Calculated properties

[mBJ] Ga2PAs in Pmn21, -2% biaxial strain in the (001) plane (remark: doubtful: the k-points may have missed a band edge, or a crossing of bands): calculated VBM–CBM gap = 1.96 eV; vs experiment: unstrained Ga2PAs (alloy, F-43m): band gap 2.0 eV (300 K)
[r²SCAN] SnZrO3 in R3m, (0001) biaxial strain, ε = +1% (remark: without LO-TO splitting): maximum zone-center phonon frequency (no LO-TO splitting) = 567 cm⁻¹
[DFT-LDA] Tl2SbBi in P4/mmm, +2% uniaxial strain along [001]: cell volume per atom = 28.8 Å3/atom
[DFT-LDA] TiCrS3 in R3c (remark: doubtful: it includes the strain energy of another functional's geometry): enthalpy of formation = -1.13 eV/atom
[GGA-PBEsol] orthorhombic lanthanum dititanate in Cmc2_1: enthalpy of formation = -3.46 eV/atom
[PBE+D3(BJ)] Fe4STe3 in I4mm: a-axis length = 5.028 Å, lattice constant c = 12.21 Å, crystal density = 6.867 g cm⁻³, average distance from each atom to its closest neighbor = 2.366 Å, minimum first-shell distance around Te = 2.558 Å, maximum first-shell Te–neighbour separation r_max = 2.561 Å
[DFT-LDA] Cd2Sn2S3Se in Pm, on the lattice of Pb2Sn2S3Se: calculated VBM–CBM gap = 0.39 eV
[GGA-PBEsol] GaVC2 in Cm, +1.5% biaxial strain in the (001) plane: a-axis length = 26.34 Å, lattice constant b = 3.327 Å, lattice constant c = 5.491 Å, crystal density = 5.003 g cm⁻³, average distance from each atom to its closest neighbor = 1.907 Å, minimum first-shell distance around Ga = 2.007 Å
[GGA-PBEsol] Ag6GaBi in Pmm2, (001) biaxial strain, ε = -1.5% (remark: doubtful): strain-induced change in total energy = 3.012 meV per atom
[GGA-PBE] Mn2PdZn in P4/mmm, -1.2% biaxial strain in the (001) plane (remark: not the ground state): a-axis length = 3.084 Å, lattice constant c = 6.145 Å, crystal density = 8.003 g cm⁻³, average distance from each atom to its closest neighbor = 2.659 Å, minimum first-shell distance around Pd = 2.685 Å, maximum first-shell Pd–neighbour separation r_max = 3.084 Å
[rev-vdW-DF2] h-boron nitride, +2% biaxial (0001) strain at constant perpendicular cell length: strain-induced change in total energy = 22.59 meV per atom, average in-plane stress (σ_xx + σ_yy)/2 (tensile > 0) = 19.66 GPa
[GGA-PBEsol] Mg4As2S in P-6m2: hole conductivity effective mass (directional harmonic mean) = 0.490 m0
[GGA-PBE] Li2TaNbO6 in R-3, +2% biaxial strain in the (10-10) plane: strain-induced change in total energy = 7.866 meV per atom, average in-plane stress (σ_xx + σ_yy)/2 (tensile > 0) = 6.036 GPa
[DFT-LDA] cuprostibite (dicopper antimonide): density of states N(E) averaged over approximately E_F ± 0.2 eV = 0.297 states/eV per atom
[rVV10] WPtSe4 in P3m1: cell volume per atom = 22.5 Å3/atom
[CHGNet 0.3.0 (machine-learned potential)] In3Ga2As5 in I-4m2, (100) biaxial strain, ε = -1%: cell volume per atom = 27.1 Å3/atom